{"compound": "LiMgVO4", "space_group": "Cmcm", "method": "HSE06", "computed bandgap [eV]": 5.0, "experiment": "band gap = 3.43 eV (powder, UV-Vis diffuse reflectance)"}
{"compound": "AlSiCN", "space_group": "Pmn21", "method": "a fit to the RPA's screening (on r²SCAN's bands)", "inverse screening radius [Å⁻¹]": 1.41}